Computed values

Formula	Symmetry	Case	Functional	Remark	Result	experiment
InCu₃O₂	R3̄m, No. 166	(0001) surface plane, thickness t = 13.0 Å	PBEsol	-	theoretical band gap 0.26 eV	-
CoPdSi₂	P2₁/m, No. 11	(010) surface plane, thickness t = 8.2 Å	PBE	-	mean distance to the nearest neighbour 2.273 Å; distance between the film's outermost nuclei 6.413 Å; shortest distance between two atoms 2.186 Å	-
cubic indium(III) phosphide	F4̄3m, No. 216	(110) surface plane, thickness t = 22.8 Å	HSE06@PBE	-	ionization energy 5.55 eV	ionisation energy 5.69 eV ((110) face, photothreshold)
α-germanium monoselenide	Pnma, No. 62	2D sheet, 2 layers thick	LDA	-	ionization energy 4.94 eV	GeSe (orthorhombic (GeS-type, Pnma)): ionisation energy 5.47 eV (photoemission)
CaNiPI	R3m, No. 160	2D sheet, 3 layers thick	PBE+D3(BJ)	doubtful	work function 5.33 eV	-
L12 TiCo3	Pm-3m	(111) surface, 8.2 Å film	PBEsol	-	surface energy 2.63 J/m²	-
Y₃Ti₃Al₂C₂	Cmm2, No. 35	-	r²SCAN	-	density of states within about 0.4 eV of the Fermi level 0.639 states/eV per atom	-
CuAgAl₂S₂Se₂	P1, No. 1	-	LAK	-	theoretical band gap 2.03 eV	-
ZrPtSi	Pnma, No. 62	-	PBE	-	formation energy -1.16 eV per atom	-
In3PAsSb	Imm2	(100) surface, 4.4 Å film	PBEsol	-	ionization energy 4.78 eV	-
TeSe₅	C2, No. 5	-	vdW-DF-cx	doubtful: it relaxed to a cell whose proportions differ from the given one's by over 8%	energy of mixing from Te and Se in the P3121 structure -3.972 meV/atom	-
WMoGeSi₃	Amm2, No. 38	-	PET-OMat-S (machine-learned potential)	-	shear modulus (Hill average) 148.1 GPa; Young's modulus (Hill average) 354.9 GPa	-